Computed values

* GaAlSb₂ (space group R3m, No. 160), under biaxial strain of +1.2% in the (0001) plane: PET-MAD-S 1.6 (machine-learned potential) cell volume per atom 29.8 Å³/atom
* NaKTl₂Br₄ (space group Cmmm, No. 65): DSH calculated Eg 3.88 eV
* Al₂InGaNSb₃ (space group Amm2, No. 38): GGA-PBEsol E_f 0.01 eV atom⁻¹
* RbLiCdS2 (space group I-4m2): GGA-PBEsol static refractive index n(0) averaged over directions 2.149
* Al₃BP₃As (space group Pmm2, No. 25), under biaxial strain of +0.5% in the (001) plane: r²SCAN cell volume per atom 18.7 Å³/atom
* LaScO₃ (space group R3̄, No. 148): HSE calculated Eg 5.55 eV; vs expt.: LaScO3 (Pnma): band gap = 6.0 eV (onset of optical conductivity)
* BaRaCaSeO₆ (space group F4̄3m, No. 216): PBEsol+D3(BJ) E_f -2.36 eV atom⁻¹
* PdNi₂Al (space group P4/mmm, No. 123), uniaxial strain ε = -1% along [001]: EAM (force field) strain energy Es 0.178 meV atom⁻¹, longitudinal stress in uniaxial tension (+) or compression (−) -0.412 GPa
* Ag₂HgSiS₂Te₂ (space group Fmm2, No. 42): PET-OMAD-S (machine-learned potential) (remark: without LO-TO splitting) top zone-centre optical mode 473 cm-1
* BaPdAlGa (space group R3m, No. 160): GGA-PBEsol E_f -0.54 eV atom⁻¹
* As₂Se₃ (space group P3̄m1, No. 164), pressure: 4 GPa: rev-vdW-DF2 lowest ω_opt(Γ) (< 0 if imaginary) 74.53 cm-1, lattice thermal conductivity at 300 K, averaged over x, y and z 3.025 W m⁻¹ K⁻¹, in-plane (⊥ c) lattice thermal conductivity at 300 K 3.756 W m⁻¹ K⁻¹, lattice thermal conductivity κL along c at 300 K 1.564 W m⁻¹ K⁻¹, isotropic average of the lattice thermal conductivity tensor at 300 K in the absence of isotopic disorder 3.046 W m⁻¹ K⁻¹; vs expt.: As2Se3 (amorphous) at ambient pressure: thermal conductivity = 0.205 W/(m K); As2Se3 (phase not stated) at ambient pressure: thermal conductivity = 1.4 W/(m K) (298 K)
* Mg2Pd3Sn2 (space group R3m): OFR2 E_f -0.62 eV atom⁻¹